| Crystal | Space group | Case | measured | Theory | Result |
|---|---|---|---|---|---|
| In₂Ta₂O₅ | C2/m | - | - | DFT-r2SCAN | formation enthalpy -2.19 eV per atom |
| Li₆Ti₄Te₉ | P3̄m1 | - | - | DFT-r2SCAN | computed electronic band gap 0.08 eV |
| Sn₄O₅F₆ | Cmmm | - | - | DFT-HSE06 | V/N 15.1 Å^3/atom |
| Rb₃Cr₂Se₄ | C2/c | - | - | r2SCAN+rVV10 | V/N 31.4 Å^3/atom |
| Ba₂Fe₃IrAs₄ | C222 | double counting: fixed, bands: r2scan, kelvin: 600 | - | r2SCAN+DMFT at 600 K with a fixed double counting, paramagnetic | charge gap of the paramagnetic DMFT solution 0.0 eV |
| andalusite-type Al₂GeO₅ | - | - | - | r2SCAN+rVV10 | volumetric mass density 3.82 g/cm^3; energy relative to competing phases 38 meV per atom; crystal binding energy relative to isolated atoms 6.01 eV per atom |
| B₅C₃₈N₅ | Cm | - | - | DFT-r2SCAN | formation enthalpy -0.24 eV per atom |
| Y₂Te₂S | Cmcm | - | - | r2SCAN+rVV10 | V/N 28.3 Å^3/atom |
| Sc2SbTe5 | I4/mmm | - | - | r2SCAN+rVV10 | volumetric mass density 6.05 g/cm^3; energy relative to competing phases 283 meV per atom; crystal binding energy relative to isolated atoms 3.63 eV per atom; total density of states (TDOS) at EF 0.67 per eV per atom |
| yttrium(III) phosphate | P4̄m2 | - | - | DFT-r2SCAN | ε_elec from r2SCAN 2.55 |
| Mg₁₄ZnFeO₁₆ | Pmmm | - | - | r2SCAN+U | shear modulus G 122 GPa; elastic modulus (E) 296 GPa |
| HfSn₃O₅ | Pcca | - | - | r2SCAN+rVV10 | V/N 15.1 Å^3/atom |
| MnHfN₂ | I4₁/amd | - | - | r2SCAN, by a search for non-collinear orders | net moment μ_net with unconstrained spin directions 4.51 μB per formula unit |
| Cd₄As₂IBr | I4̄2m | - | - | r2SCAN+rVV10 | computed electronic band gap 0.93 eV |
| LiMn₂Pd₃ | C2/m | - | - | DFT-r2SCAN | volumetric mass density 8.38 g/cm^3; energy relative to competing phases 6 meV per atom; crystal binding energy relative to isolated atoms 3.89 eV per atom; total density of states (TDOS) at EF 0.24 per eV per atom |
| Li₄HfF₈ | Pnma | - | - | DFT-r2SCAN | shear modulus G 41 GPa; elastic modulus (E) 103 GPa |
| BaClF₅ | I4/mcm | - | - | DFT-HSE06 | computed electronic band gap 4.05 eV |
| disilver sulfide | Cmcm | - | Ag2S (P21/c): volume = 18.90 Å³/atom (diffraction) | DFT-r2SCAN | V/N 20.4 Å^3/atom |
| Sr₂CrTcO₆ | R3̄ | - | - | r2SCAN+U | shear modulus G 89 GPa; elastic modulus (E) 231 GPa |
| V₂GaSn | I4/mcm | - | - | DFT-r2SCAN | net magnetic moment μ 0.00 Bohr magnetons per atom |
| Au₂Si₃Bi | P1 | - | - | DFT-r2SCAN | volumetric mass density 8.56 g/cm^3; energy relative to competing phases 49 meV per atom; crystal binding energy relative to isolated atoms 3.81 eV per atom; total density of states (TDOS) at EF 0.18 per eV per atom |
| Nb₃Ge₅ | I4/mcm | - | - | DFT-r2SCAN | net magnetic moment μ 0.00 Bohr magnetons per atom |
| CaAl2HfO6 | Pbcn | - | - | DFT-r2SCAN | volumetric mass density 4.92 g/cm^3; energy relative to competing phases 39 meV per atom; crystal binding energy relative to isolated atoms 6.72 eV per atom |
| Sr₄HfTiO₈ | C2/m | - | - | DFT-r2SCAN | V/N 14.4 Å^3/atom |